crystal, space group, case, measured, functional, remark, result
Ni₃Sr₂, "P3̄m1, #164", -, -, DFT-r2SCAN, -, theoretical E_g 0.00 eV
Ir₂CaBaGe₆, "Amm2, #38", at 6 GPa, -, DFT-PBEsol, -, average volume per atom 18.9 Å3/atom
Mg₄SbPN₆, "Cm, #8", -, -, DFT-PBEsol, -, heat of formation -0.71 eV per atom
TaMn4Ru, F-43m, -2% biaxial strain in the (111) plane, -, HISS, -, theoretical E_g 0.00 eV
InB₃P₂As₂, "Cm, #8", -, -, DFT-PBEsol, -, average volume per atom 15.5 Å3/atom
Ta₂CN, "Amm2, #38", -, -, DFT-r2SCAN, -, DOS within ~0.4 eV of E_F 0.301 states/eV per atom
InTlCuAgTe₄, "I4̄, #82", -, -, PET-OMat-S (machine-learned potential), -, G_Hill 14.67 GPa; VRH Young's modulus 38.84 GPa; elastic constant C11 49.74 GPa; elastic constant C12 31.38 GPa; elastic constant C13 30.72 GPa; elastic constant C33 45.72 GPa
SnHf₂S₂Se₄, "P3m1, #156", +1.5% biaxial strain in the (0001) plane, -, PET-OMAD-S+D3(BJ) (machine-learned potential), -, average volume per atom 22.6 Å3/atom
InCd₂Co₄Mn, "Pmmm, #47", on the lattice of MnCo4Al2In, -, DFT-PBEsol, -, mean nearest-neighbor separation 2.436 Å; average distance from the Cd site to its 14 nearest neighbors 2.672 Å
Fe₄LaSr₃C₄, "I4mm, #107", -, -, MACE-MPA-0 (machine-learned potential), without LO-TO splitting, ω_max(Γ) 476 cm-1
PbO, "P2₁3, #198", -, PbO (phase not stated): density 9.53 g/cm³, DFT-r2SCAN, -, mass density 9.394 g/cm^3; mean nearest-neighbor separation 2.266 Å; unit-cell parameter a 5.404 Å; average distance from the Pb site to its 3 nearest neighbors 2.266 Å
Ga₇Ag, "Fm3̄m, #225", -, -, DFT-PBEsol, -, lowest zone-centre optic mode frequency (negative when imaginary) 28.97 cm-1
TaRuVO₆, "P4₂nm, #102", -, -, DFT-r2SCAN, doubtful, mass density 7.383 g/cm^3; mean nearest-neighbor separation 1.931 Å; unit-cell parameter a 4.698 Å; lattice constant c 8.743 Å; average distance from the Ru site to its 6 nearest neighbors 2.031 Å
HgCd₂Mg₂SeTe₄, "Cm, #8", -1% biaxial strain in the (010) plane, -, DSH, -, theoretical smallest direct gap 1.999 eV
B2 FeSi, -, at 3 GPa, "FeSi (Pm-3m): bulk modulus 225 GPa (powder, experimental equation of state to 67 GPa)", DFT-PBEsol, -, bulk modulus B 274 GPa
Ga₂InNSb₂, "Cm, #8", -, -, revTPSS, doubtful: it includes the strain energy of another functional's geometry, heat of formation 0.09 eV per atom
SnHgCuNaSe₄, "I4̄, #82", "+2.4% biaxial strain in the (110) plane, other dimensions held", -, SevenNet-0 (machine-learned potential), -, E_strain 8.163 meV/atom; mean biaxial stress (tension positive) 1.818 GPa
MgSiF₆, "R3̄, #148", -, -, DFT-HSE06, -, average volume per atom 11.8 Å3/atom
TiTa2V3C3, P3m1, -, -, PET-OMat-S (machine-learned potential), without LO-TO splitting, ω_max(Γ) 637 cm-1
α-GaCuO₂, -, -, "GaCuO2 (Pna21): band gap 1.47 eV (powder, diffuse reflectance absorption edge)", r²SCAN-L, -, theoretical smallest direct gap 1.851 eV
Li₃SbO₄, "P4̄3n, #218", -, -, DFT-PBEsol, -, mass density 3.908 g/cm^3; mean nearest-neighbor separation 1.953 Å; unit-cell parameter a 5.599 Å; Li–neighbour distance averaged over the 4 closest atoms 2.049 Å
SnSi₄Ge₂C, "Pm, #6", +2% biaxial strain in the (001) plane, -, optPBE-vdW, -, average volume per atom 20.8 Å3/atom
Mo₄GeSi₇, "Pmm2, #25", -, -, SevenNet-l3i5 (machine-learned potential), without LO-TO splitting, ω_max(Γ) 454 cm-1
MnSn₃O, "Pm3̄m, #221", -, -, DFT-HSE06, -, theoretical E_g 0.00 eV
YScCu2Te4, P2/m, -, -, DFT-r2SCAN, -, heat of formation -0.99 eV per atom
HfTaNiSi3, Amm2, -, -, HSE12s, -, DOS within ~0.2 eV of E_F 0.312 states/eV per atom; G_Hill 78.25 GPa; VRH Young's modulus 201.7 GPa; Voigt-Reuss-Hill Poisson ratio ν_VRH 0.288; polycrystalline longitudinal sound velocity 5.363 km s⁻¹; transverse acoustic velocity v_T in polycrystalline form 2.924 km s⁻¹
RhAl7, P4/mmm, -, -, DFT-HSE06, -, theoretical E_g 0.00 eV
Hg₂PI₂, "P1̄, #2", -, -, HSE06+D3(BJ), doubtful, CBM effective mass 0.45 m_e
LaNiO3, Imma, -, -, MS-PBEl, doubtful: it includes the strain energy of another functional's geometry, heat of formation -2.19 eV per atom
Cd2Zn5Te7, R3m, -, -, HSE12s, -, theoretical E_g 1.90 eV
D022 Al₃Nb, "I4/mmm, #139", "-2.4% biaxial strain in the (110) plane, other dimensions held", -, MACE-MPA-0 (machine-learned potential), -, E_strain 25.91 meV/atom; mean biaxial stress (tension positive) -11.91 GPa
Al₉Nb₂Ti, "Fmmm, #69", at 10 GPa, -, DFT-HSE06, -, average volume per atom 14.7 Å3/atom